First-principles data

Crystal; Space group; Theory; Result; measured
BiF3; Fm-3m, no. 225; PBE; heat of formation -2.15 eV/atom; formation enthalpy -904 kJ/mol (cubic)
CuNa2Se4Ta; Pma2, no. 28; HSE06; magnetic moment per atom 0.00 μB per atom; -
Na2Se3Sn; P2_1/c, no. 14; r2SCAN+rVV10; magnetic moment per atom 0.00 μB per atom; -
BiClTe; P6_3mc, no. 186; r2SCAN+rVV10; heat of formation -0.72 eV/atom; formation enthalpy -165.2 kJ/mol (298 K, from decomposition vapour pressure data)
Cs4MnS5; P-1, no. 2; r2SCAN; magnetic moment per atom 0.00 μB per atom; -
Pb3O4; Pbam; r2SCAN+rVV10; heat of formation -1.18 eV/atom; Pb3O4 (tetragonal, P42/mbc): formation enthalpy -734.7 kJ/mol (298 K)
Ge2N4Sn; I-4, no. 82; r2SCAN; atomic volume 13.3 Å³ per atom; -
ScMgAl; P-62m; PBE; magnetic moment per atom 0.00 μB per atom; -